Simulation summary

| Crystal | Space group | Case | Functional | Remark | Result | expt. |
|---|---|---|---|---|---|---|
| intermetallic Zr2CuGa3 | R-3m | - | PET-OMat-S (machine-learned potential) | - | bulk elastic modulus 116 GPa | - |
| LiYbSe2 | R-3m | - | BEEF-vdW | - | me* 0.44 m_0 | - |
| oxygen (O) | Cmme | - | RPA@r2SCAN | - | energy difference ΔE with respect to the C2/m phase 201.6 meV per atom | - |
| PuTl3 | Pm-3m | - | HSE06 | - | N(E) within ~0.4 eV of EF 1.014 states/eV per atom; maximum spin magnetic moment on a single atom 5.408 Bohr magnetons | - |
| HfN | P63/mmc | started as P63/mmc | GW (G0W0@PBE) | - | N(E) within ~0.2 eV of EF 0.240 states/eV per atom | - |
| cadmium zirconium nitride CdZrN2 | I41/amd | - | PET-OMat-S (machine-learned potential) | - | min. optical phonon freq. at Γ (imag. as negative) -84.83 cm⁻¹ | - |
| samarium cobalt silicide SmCoSi | P4/nmm | - | PBEsol | - | N(E) within ~0.2 eV of EF 3.163 states/eV per atom; spin polarization around the Fermi energy 79.35 %; maximum spin magnetic moment on a single atom 5.487 Bohr magnetons | - |
| Sn4SSe3 | C2/m | - | PET-MAD-S 1.6 (machine-learned potential) | - | volume 26.7 Å³ per atom | - |
| intermetallic Ru7Mn3 | P3m1 | in the Fe7Mn3 lattice | PBEsol | - | N(E) within ~0.2 eV of EF 0.728 states/eV per atom | - |
| intermetallic NbWAl6 | Cmmm | - | PBEsol | - | volume 15.3 Å³ per atom | - |
| intermetallic Sc3CoCu2 | P4/mmm | in the Sc3CoAu2 lattice | MGGAC | - | net magnetization 0.08 μB per atom | - |
| C3H5NTe2 | P-1 | at 4 GPa | PBEsol+D3 | - | harmonic mean of the directional hole effective masses 0.798 m_0 | - |
| SrMg2Zn2 | I4/mmm | - | PBEsol | - | bulk elastic modulus 40 GPa | - |
| Na4GaCl5 | C2/m | -1% biaxial strain in the (001) plane | SevenNet-l3i5 (machine-learned potential) | - | volume 23.9 Å³ per atom | - |
| Cu2GeTe3 | Imm2 | - | r2SCAN | - | unit-cell edge length a 4.289 Å; b-axis length 12.65 Å; c-axis lattice parameter 5.932 Å; D_calc 6.011 g cm⁻³; average nearest-neighbor distance ⟨dNN⟩ 2.567 Å | a = 4.212 Å (X-ray powder diffraction, on the paper's own axes); Cu2GeTe3 (phase not stated): density = 5.92 g/cm³ |
| intermetallic FeCoNi4 | C2/m | - | MACE-MPA-0 (machine-learned potential) | - | min. optical phonon freq. at Γ (imag. as negative) 162.2 cm⁻¹ | - |
| rubidium fluoride (RbF) | R3m | - | HSE06 | - | theoretical smallest valence-to-conduction band gap at the same k-point 7.427 eV | RbF (Fm-3m): band gap = 10.4 eV |
| NaLiZnO2 | P3m1 | -3.6% uniaxial strain along [0001], other dimensions held | HSEsol | - | me* 0.32 m_0 | - |
| intermetallic LaPd4Zn | F-43m | - | SCAN | doubtful: it includes the strain energy of another functional's geometry | energy difference ΔE with respect to the Cmmm phase 131.5 meV per atom | - |
| BiKSTe | R3m | - | PBEsol | - | formation energy -0.70 eV/atom | - |
| Mn2Ba3O3S4 | P63 | in the Ba3V2O3S4 lattice | r2SCAN | - | net magnetization 0.50 μB per atom | - |
| intermetallic Y3AgCd2 | P-3m1 | - | MACE-MPA-0 (machine-learned potential) | - | volume 25.8 Å³ per atom | - |
| zinc magnesium sulfide ZnMg2S3 | P3m1 | - | HLE17 | - | theoretical bandgap energy 3.71 eV | - |
| C2H8N6NiS2 | P21/c | at 4 GPa | MGGAC | doubtful | me* 5.26 m_0 | - |